First-principles data

Experimentally, KCrSe2 (R-3m) has a saturation moment per atom of 0.6825 μB (in a saturating field, 2 K, vibrating-sample magnetometry). DFT-PBE gives KCrSe2 (Fd-3m) a total magnetic moment per atom of 0.8 μB/atom.

r2SCAN+U gives Rb2Ni2F7 (P4/mmm) a theoretical band gap of 0.0 eV.

r2SCAN+rVV10 predicts that CsHBr2 (I4/mcm) has a total magnetic moment per atom of 0.0 μB/atom.

r2SCAN+rVV10 predicts that CsClO4·H2O (P21) has a calculated density of 3.02 g/cm^3, an E_hull (compound itself excluded from the hull) of 33 meV/atom and a cohesive energy of 3.21 eV/atom.

DFT (r2SCAN) gives Mn5AlGe2 (Cmcm) a total magnetic moment per atom of 1.9 μB/atom.

DFT (r2SCAN) gives U2NiC2 (I4/mmm) a total magnetic moment per atom of 0.0 μB/atom.

r2SCAN+rVV10 gives TlBiSe2 (R-3m) (gap: HSE06, wavelength: 589, thickness: 500) a theoretical E_P at the smallest direct gap of 0.91 eV.

hybrid DFT (HSE06) predicts that zinc aluminum telluride (I-42m) has a theoretical band gap of 1.8 eV.

DFT (r2SCAN) predicts that Ru6B8P (Cm) has an enthalpy of formation of -0.3 eV/atom.

PBE force theorem, mean field gives SrMn2H6 (I41md) (transition: Curie) a MFA Curie temperature from force-theorem J_ij of 1322 K.

DFT (r2SCAN) predicts that V(OH)2 (P-3m1) has an enthalpy of formation of -1.5 eV/atom.

As measured, ZrF4 (P42/m) has a volume of 12.04 Å³/atom (293 K, diffraction). As measured, ZrF4 (monoclinic, C2/c) has a formation enthalpy of -1911.3 kJ/mol (298 K). a learned potential, on a structure that the potential relaxed and DFT didn't predicts that zirconium tetrafluoride (I41/amd) has an equilibrium volume V_0 from ML force field relaxation only (no DFT relaxation) of 14.63 Å³ per atom, a MLFF formation energy E_form of the MLFF-optimised structure without DFT re-optimisation of -3.914 eV/atom and a MLIP energy above competing phases (MLIP-relaxed structure, no DFT relaxation) of 67 meV/atom.